DFT results

At the HSE06@PBE level, K5SeCl3 (No. 189) shows a calculated electronic band gap of 1.66 eV.
According to PBE, a 2D form of zirconium tin selenide (ZrSnSe4) has a work function φ of 5.87 eV.
According to PBEsol, MgSiSb2 (No. 123) has a density ρ of 5.575 g/cm³ and a mean distance between the magnesium site and the 8 closest atoms of 3.120 Å.
As measured, Ru (P63/mmc) at ambient pressure has a volume of 13.55 Å³/atom (diffraction). According to SevenNet-0 (machine-learned potential), hcp Ru (No. 194) (pressure: 7.5 GPa) has a cell volume per atom of 13.6 A^3/atom.
At the MEAM (force field) level, alpha-Ti (No. 194) (under +1.8% shear between [0001] and [1-100]) shows an energy difference ΔE with respect to the unstrained lattice of 0.750 meV/atom and a shear stress component of 0.757 GPa.
According to SevenNet-l3i5 (machine-learned potential), CeNO4 (No. 141) (remark: without LO-TO splitting) has a highest phonon wavenumber at q = 0 (without LO–TO splitting) of 756 cm-1.
At the r2SCAN level, GeScSbSe4 (No. 119) (uniaxial strain ∥ [001]: +2.4%) shows a cell volume per atom of 25.4 A^3/atom.
According to PBE, Y2O2Se (No. 164) has a calculated minimum vertical band gap of 2.528 eV.
According to PBE, CrGeTe2 (Pnnm) has a longest Ge–neighbour distance in the first coordination sphere of 2.986 Å.
According to LDA, intermetallic FePdCo2 (No. 139) (biaxial ε∥ = +1.2%, (001) plane) has a density of states within about 0.2 eV of the Fermi energy of 1.089 states/eV per atom, a mean Fermi speed of 2.970 10⁵ m/s, a spin polarization near EF of -69.99 % and a maximum spin magnetic moment on a single atom of 2.672 μ_B.
According to PBEsol, ordered InP0.25As0.75 (No. 25) (biaxial ε∥ = +2.4%, (001) plane) has a longest As–neighbour distance in the first coordination sphere of 2.663 Å and an out-of-plane strain normal to (001) of -2.826 %.
According to PBEsol, Ga3Al3P5As (No. 156) has a cell volume per atom of 20.7 A^3/atom.
Experiment gives unstrained Cd2V2O7 (P-1) a volume of 12.79 Å³/atom (296 K, diffraction). At the PET-MAD-S 1.6 (machine-learned potential) level, thortveitite-type Cd2V2O7 (biaxial ε∥ = -1.2%, (001) plane) shows a cell volume per atom of 13.9 A^3/atom.
At the PBEsol level, yttrium scandium nitride (YSc2N3) (No. 139) (biaxial ε∥ = -1.5%, (110) plane) shows a density of states within about 0.2 eV of the Fermi energy of 0.028 states/eV per atom, an energy difference ΔE with respect to the unstrained lattice of 8.298 meV/atom and an average in-plane stress (tensile positive) of -7.193 GPa.
At the PBEsol level, intermetallic LiTl3Ga3Bi (No. 99) (under +3.6% shear between [110] and [001]) shows a density of states within about 0.2 eV of the Fermi energy of 0.270 states/eV per atom, an energy difference ΔE with respect to the unstrained lattice of 1.237 meV/atom and a shear stress component of 0.495 GPa.
At the PBEsol level, FeCoSi4 (R-3m) (-1.2% uniaxial strain along [1-100]) shows an average transverse strain of 0.471 %.
Experiment gives unstrained Li4TeO5 (P-1) a volume of 9.12 Å³/atom (diffraction). According to MACE-MPA-0 (machine-learned potential), Li4TeO5 (No. 2) (biaxial ε∥ = -1.5%, (010) plane) has a cell volume per atom of 9.4 A^3/atom.
As measured, PbTiO3 (I4/m) has a volume of 14.65 Å³/atom (293 K, diffraction). At the r2SCAN+rVV10 level, pre-perovskite PbTiO3 shows a cell volume per atom of 14.4 A^3/atom.
According to r2SCAN, ordered Al0.5Ga0.5 (No. 123) (pressure: 8 GPa) has a calculated electronic band gap of 0.00 eV.
At the PBE+D3(BJ) level, TiVS2Se2 (No. 156) shows a density ρ of 4.742 g/cm³, a mean distance to the closest neighbouring atom of 2.439 Å, a cell length a of 3.295 Å, a c lattice constant of 23.90 Å and a mean distance between the titanium site and the 6 closest atoms of 2.497 Å.
In the lab, Au (Fm-3m) shows a shear modulus of 28 GPa (fcc, 293 K), a Young's modulus of 80 GPa, a C11 of 186 GPa (fcc) and a C12 of 159 GPa (fcc). According to WC, face-centered cubic Au has a density of states within about 0.2 eV of the Fermi energy of 0.285 states/eV per atom, a mean Fermi speed of 13.38 10⁵ m/s, a VRH shear modulus G of 23.31 GPa, a polycrystalline Young's modulus (Hill) of 66.94 GPa, a second-order elastic constant C11 of 190.3 GPa and a second-order elastic constant C12 of 164.4 GPa.
According to PBE, ordered PbS0.2Te0.8 (No. 139) (under +1.12% shear between [001] and [100]) (remark: doubtful) has a conduction-band effective mass of 0.18 mₑ.
At the PBEsol level, potassium hafnium fluoride (K2HfF6) (No. 15) (biaxial ε∥ = +1%, (001) plane) shows a cell volume per atom of 14.3 A^3/atom.
According to PBEsol, LiNb2O5 (Cmmm) has a θD from the mean sound velocity of 593.6 K.